Computed values

| crystal | space group | system | theory | result | experimental value |
|---|---|---|---|---|---|
| SnO2 | P3221 | on the lattice of TiO2 | PBE | isotropic shear modulus μ (Hill approximation) 8.33 GPa; Young's modulus E in the Hill approximation 20.67 GPa; stiffness matrix element C11 20.23 GPa; stiffness matrix element C12 6.58 GPa; stiffness matrix element C13 8.48 GPa | unstrained SnO2 (P42/mnm): shear modulus 101.8 GPa (single crystal, average of measured elastic constants), Young's modulus 263 GPa (298 K) |
| ordered Sc0.75Al0.25N | P4/mmm, no. 123 | - | PBE+D3(BJ)-ATM | isotropic shear modulus μ (Hill approximation) 166.3 GPa; Young's modulus E in the Hill approximation 395.8 GPa; stiffness matrix element C11 438.7 GPa; stiffness matrix element C12 73.82 GPa; stiffness matrix element C13 119.1 GPa; stiffness matrix element C33 413.3 GPa | - |
| Au2PdPt | P2/m, no. 10 | - | PET-MAD-S 1.6 (machine-learned potential) | isotropic shear modulus μ (Hill approximation) 35.56 GPa; Young's modulus E in the Hill approximation 99.46 GPa; polycrystalline Poisson's ratio ν (Hill average) 0.398; longitudinal sound speed in the polycrystalline material 3.445 km/s; transverse elastic wave velocity in the polycrystal 1.416 km/s; ΘD (elastic) 188.3 K | - |
| Ga4PAs2Sb | P3m1 | - | PBEsol | isotropic shear modulus μ (Hill approximation) 37.70 GPa; Young's modulus E in the Hill approximation 94.90 GPa; stiffness matrix element C11 118.9 GPa; stiffness matrix element C12 46.21 GPa; stiffness matrix element C13 28.86 GPa; stiffness matrix element C33 144.5 GPa | - |